{"compound": "alpha-quartz SiO2", "space_group": "P3221", "measured": "volume = 13.03 Å³/atom (diffraction)", "method": "PBE", "volume [Å³ per atom]": 13.4}
{"compound": "triclinic Zn4SiGe3N8", "space_group": "P1", "system": "ε = +2.4% along [010], all other strain components zero", "method": "PBE", "electron effective mass [electron masses]": 0.20}